rock-salt LiBr (Fm-3m): theory against experiment

Transverse speed of sound. Calculations give 2.323 km/s with DFT-r2SCAN, 2.287 km/s with PET-OMAD-S (machine-learned potential), 2.164 km/s with MACE-MPA-0 (machine-learned potential), 2.291 km/s with DFT-PBEsol, 2.39 km/s with DFT (LDA), 2.167 km/s with DFT-PBE, 2.395 km/s with PBE+D3(BJ), 2.301 km/s with PET-MAD-S 1.6 (machine-learned potential), 2.407 km/s with PET-OMAD-S+D3(BJ) (machine-learned potential), 2.34 km/s with SCAN and 1.978 km/s with RPBE. Measurements give 2.07 km/s (at 298 K).

Thermal expansion at 300 K. Calculations give 38.67 10⁻⁶/K with DFT (LDA), 43.51 10⁻⁶/K with DFT-PBEsol and 38.47 10⁻⁶/K with PET-OMAD-S (machine-learned potential). Experiment gives 50 10⁻⁶/K (NaCl type), 49 10⁻⁶/K (273 K) and 49.8 10⁻⁶/K (300 K).

LO phonon. Calculations give 321 cm⁻¹ with DFT-PBE, 339 cm⁻¹ with r²SCAN+D4, 310 cm⁻¹ with revPBE, 302 cm⁻¹ with BLYP, 347 cm⁻¹ with DFT (LDA), 337 cm⁻¹ with DFT-PBEsol, 336 cm⁻¹ with r²SCANh, 334 cm⁻¹ with DFT-r2SCAN, 340 cm⁻¹ with r²SCAN0, 331 cm⁻¹ with DFT-HSE06, 342 cm⁻¹ with HSEsol, 344 cm⁻¹ with r²SCAN+rVV10, 332 cm⁻¹ with PBE0 and 344 cm⁻¹ with PBE+D3. Experiment gives 324 cm⁻¹ and 325 cm⁻¹ (NaCl type, infrared reflectivity oscillator fit).

Debye temperature. Calculations give 296.9 K with DFT (LDA), 279 K with PET-OMAD-S (machine-learned potential), 281.4 K with SCAN, 258.6 K with MACE-MPA-0 (machine-learned potential), 279.3 K with DFT-PBEsol, 277.3 K with PET-MAD-S 1.6 (machine-learned potential), 298.4 K with PET-OMAD-S+D3(BJ) (machine-learned potential), 233.2 K with RPBE, 293.2 K with PBE+D3(BJ), 278.7 K with DFT-r2SCAN and 259.7 K with DFT-PBE. Experiment gives 249 K (NaCl structure, 298 K, from elastic constants, from room-temperature elastic constants) and 247.8 K (rock salt, 300 K, from elastic constants, Hill average of room-temperature elastic constants).

Young's modulus. Calculations give 47.04 GPa with DFT-PBEsol, 54.16 GPa with DFT (LDA), 33.5 GPa with revPBE, 45.73 GPa with PET-MAD-S 1.6 (machine-learned potential), 40.11 GPa with DFT-PBE, 47.9 GPa with vdW-DF3-opt2, 46 GPa with DFT-r2SCAN, 41.9 GPa with BEEF-vdW, 30.9 GPa with BLYP, 45.2 GPa with r²SCANh, 53.98 GPa with PET-OMAD-S+D3(BJ) (machine-learned potential), 49 GPa with r²SCAN+rVV10, 42.3 GPa with DFT-HSE06 and 42.6 GPa with PBE0. In the lab it is 37.67 GPa (NaCl structure, polycrystal, 298 K, Voigt-Reuss-Hill average of single-crystal constants, from single-crystal elastic constants).

TO phonon. Calculations give 158 cm⁻¹ with DFT-r2SCAN, 141 cm⁻¹ with DFT-PBE, 175 cm⁻¹ with optB86b-vdW, 206 cm⁻¹ with revPBE+D3, 146 cm⁻¹ with PBE0, 158 cm⁻¹ with PET-MAD, harmonic, on a structure that the potential relaxed and DFT didn't, 167 cm⁻¹ with r²SCAN+D4, 77.8 cm⁻¹ with BLYP, 172 cm⁻¹ with HSEsol, 194 cm⁻¹ with HSE06+D3, 179 cm⁻¹ with DFT-PBEsol, 143 cm⁻¹ with DFT-HSE06, 156 cm⁻¹ with r²SCANh and 196 cm⁻¹ with DFT (LDA). Experiment gives 170.9 cm⁻¹ (300 K).

C12. Calculations give 18.5 GPa with BLYP, 17.7 GPa with PBE+D3, 17 GPa with DFT-PBEsol, 14.64 GPa with PET-OMAD-S+D3(BJ) (machine-learned potential), 18.2 GPa with BEEF-vdW, 17.49 GPa with DFT-PBE, 17.7 GPa with r²SCANh, 17.8 GPa with PBE0, 18.95 GPa with DFT (LDA), 17.7 GPa with SCAN, 17.9 GPa with r²SCAN+D3, 17.39 GPa with DFT-r2SCAN, 20.9 GPa with MS2 and 17.9 GPa with DFT-HSE06. Experiment gives 18.8 GPa (single crystal, 298 K), 18.7 GPa (300 K), 18.9 GPa (300 K) and 19.07 GPa (B1, single crystal, 298 K, adiabatic).

Lattice constant a. Calculations give 5.432 Å with MS2, 5.511 Å with DFT-PBE, 5.481 Å with r²SCANh, 5.46 Å with rev-vdW-DF2, 5.34 Å with revPBE+D3, 5.438 Å with r²SCAN+rVV10, 5.477 Å with DFT-HSE06, 5.311 Å with DFT (LDA), 5.48 Å with DFT-r2SCAN, 5.41 Å with DFT-PBEsol, 5.481 Å with PBE0, 5.62 Å with BLYP, 5.449 Å with vdW-DF-cx and 5.514 Å with BEEF-vdW. Experiment gives 5.49 Å (298 K), 5.5 Å (rock-salt, powder X-ray diffraction), 5.501 Å (NaCl structure, 299 K) and 5.501 Å (300 K).

C44. Calculations give 20.5 GPa with DFT-HSE06, 18.9 GPa with AM05, 19.24 GPa with DFT-PBE, 21.3 GPa with r²SCANh, 21.36 GPa with PET-OMAD-S+D3(BJ) (machine-learned potential), 20.3 GPa with rev-vdW-DF2, 19.89 GPa with DFT-PBEsol, 20.92 GPa with DFT-r2SCAN, 21.88 GPa with PBE+D3(BJ), 23.9 GPa with HSE06+D3, 19.8 GPa with vdW-DF2, 20.5 GPa with PBE0, 22.14 GPa with DFT (LDA) and 20.4 GPa with BEEF-vdW. Experiment gives 19.3 GPa (NaCl structure, single crystal, 298 K, adiabatic, ultrasonic), 19.1 GPa (rock salt, single crystal) and 18.85 GPa (300 K).

Longitudinal speed of sound. Calculations give 3.94 km/s with SCAN, 3.491 km/s with RPBE, 3.868 km/s with DFT-PBEsol, 3.709 km/s with DFT-PBE, 3.861 km/s with PET-MAD-S 1.6 (machine-learned potential), 3.912 km/s with DFT-r2SCAN, 3.957 km/s with PET-OMAD-S+D3(BJ) (machine-learned potential), 3.894 km/s with PET-OMAD-S (machine-learned potential), 3.725 km/s with MACE-MPA-0 (machine-learned potential), 4.03 km/s with PBE+D3(BJ) and 4.039 km/s with DFT (LDA). Measurements give 3.621 km/s (isotropic speed) and 3.624 km/s (rock salt, 295 K, Hill average of single-crystal elastic constants, ultrasonic pulse).